DFT results

1. monoclinic Hf5C4N in No. 12, Mo_Hf defect (site 1 of 3), 1 in every 15 substituted: DFT-LDA (remark: doubtful: it includes the strain energy of another functional's geometry) substitution energy 2.8 eV
2. tetragonal Cu2Te2O5Cl2 in No. 81: HSEsol (remark: not the ground state) calculated gap between filled and empty levels 2.985 eV, largest spin moment on one atom 0.724 μB [measured: ordered moment = 0.67 μB (single crystal, for Cu, 1.5 K, single-crystal neutron diffraction)]
3. monoclinic Sc2GeO5 in No. 15, neutral V_Sc defect (site 3 of 3), 48 atoms per supercell, pure elements as reference: MACE-MPA-0 (machine-learned potential) formation energy 12.8 eV
4. orthorhombic intermetallic ScCo2Ga3 in No. 63: HISS calculated band gap 0.0 eV
5. monoclinic intermetallic Ir2SnPb7 in No. 8: DFT-LDA (remark: doubtful: it includes the strain energy of another functional's geometry) energy of mixing from IrSn4 and IrPb4 in the P4/nbm structure 3.147 meV/atom
6. monoclinic In5GaAs2Sb4 in No. 6, Sn_Sb defect (site 4 of 4), 1 in every 8 substituted: r2SCAN+SOC (remark: doubtful: it includes the strain energy of another functional's geometry) substitution energy 0.3 eV
7. hexagonal Hf3Rh3Ni2B (hafnium rhodium nickel boride) in No. 189, neutral Rh_Ni defect, 27-atom simulation cell: HSE density of states within about 0.4 eV of the Fermi level 0.319 states/eV per atom
8. orthorhombic intermetallic Pd2PtSn2 (100) surface in No. 36, 8.6 Å thick: r²SCAN density of states within about 0.2 eV of the Fermi level 0.481 states/eV per atom
9. Sr14CaMg in P4/mmm, neutral H interstitial, 32-atom cell, from the pure elements: GGA-PBEsol formation energy -0.8 eV
10. rhombohedral CuGePSe (11-20) surface in No. 160, 13.4 Å thick: r2SCAN+SOC (remark: doubtful: it includes the strain energy of another functional's geometry) surface energy 0.6 J/m²
11. HfVS2Se2, neutral Hf vacancy in a sheet, 36-atom cell, from the pure elements: SevenNet-0 (machine-learned potential) formation energy 5.1 eV
12. Ti4CoPd in P4/mmm, neutral Ti vacancy (14-fold site), 24-atom cell, from the pure elements: PET-OMat-S (machine-learned potential) formation energy 2.5 eV
13. TaRh8 in I4/mmm: N12 (remark: doubtful: it includes the strain energy of another functional's geometry) formation energy -0.2 eV per atom
14. Pt2Se3Te in P1, neutral Pt vacancy (next to 4 Se and 2 Te), 36-atom cell, from the pure elements: rVV10 formation energy 2.0 eV
15. tetragonal MgIn2Se4 (magnesium indium selenide) in No. 121, S_Se defect, doped with 3.12% sulfur: DD-RSH-CAM (remark: doubtful: the k-mesh, or the interpolation on it, may be too coarse) calculated widest gap near the Fermi level 2.456 eV, calculated gap between filled and empty levels 2.456 eV
16. high-pressure clinoenstatite (magnesium metasilicate) in No. 15, Fe_Si defect, doped with 25% iron: r²SCAN (remark: doubtful) calculated widest gap near the Fermi level 2.135 eV [measured: undoped MgSiO3 (enstatite, Pbca): band gap = 8.8 eV (300 K, normal-incidence specular reflectance)]
17. rhombohedral BaHf4S8 (barium hafnium sulfide) in No. 166: HSE density of states within about 0.4 eV of the Fermi level 0.288 states/eV per atom
18. GeTe (germanium(II) telluride), freestanding sheet: vdW-DF3-opt2 ionization potential 4.8 eV
19. cubic intermetallic TaWCr2 in No. 225: r2SCAN+rVV10 density of states within about 0.4 eV of the Fermi level 0.590 states/eV per atom
20. monoclinic intermetallic Ca4AlSn3 in No. 15, Zr_Ca defect, 1 in every 16 substituted: vdW-DF2 density of states within about 0.4 eV of the Fermi level 0.355 states/eV per atom
21. Hf3NbCN2 in Imm2: MACE-MPA-0 (machine-learned potential) volume 13 Å³ per atom
22. hexagonal intermetallic BaGa in No. 194, neutral V_Ga defect, 24-atom simulation cell: optB88-vdW (remark: doubtful) density of states within about 0.4 eV of the Fermi level 0.819 states/eV per atom
23. rhombohedral ScCuOS (11-20) surface in No. 166, 7.2 Å thick: HISS electron affinity 3.3 eV
24. monoclinic Rb2MgZn2Se4 (rubidium magnesium zinc selenide) in No. 12, (010) slab, 6.0 Å thick: HISS calculated smallest direct gap 1.806 eV